First-principles data

crystal; symmetry; system; method; calculated bandgap energy [eV]; measured
RuWCN; Pmm2; in the TaWCN lattice; PBE; 0.0; -
GeSi2O6; C2; -0.8% [001] uniaxial strain; PBE0; 7.3; -
CoNiO4; -; sheet, +2% uniaxial strain along a shortest lattice vector, other dimensions held; WC; 0.0; -
Zr3SnO8; Pm-3m; -; PBEsol; 0.4; -
MgZn2O3; P3m1; -; HSE06@PBE; 2.9; MgZn2O3 (alloy, P63mc): band gap 3.99 eV (film, optical transmission)
Cd2SSe; P-4m2; -3% biaxial strain in the (001) plane; vdW-DF-cx; 0.8; -
HfTiO4; P2_12_12; shear strain of +1.5% between the [100] and [010] directions; PBEsol; 2.7; HfTiO4 (orthorhombic, Pbcn): optical gap 3.42 eV (film, annealed, indirect allowed transition, XPS Hf:Ti 0.38:0.62, optical absorption)
α-GeTe; R3m; +1.6% biaxial strain in the (11-20) plane; PBE+SOC; 0.2; unstrained GeTe (distorted rock salt, R3m): band gap 0.6 eV
CoAuSi2; Pmn2_1; -3.6% strain along [100], no Poisson relaxation; PBEsol; 0.0; -
cubic BaTiO3; Pm-3m; +0.75% isotropic strain within the (110) plane; GW (G0W0@LDA); 3.0; unstrained BaTiO3 (Pm-3m): band gap 3.41 eV (thermal gap from high-temperature equilibrium conductivity (above 600 C), conductivity minimum vs PO2)
Ge2Sc2S5; P-3m1; -; HSEsol; 1.3; -
PbTiO3; R32; -; revPBE; 0.7; -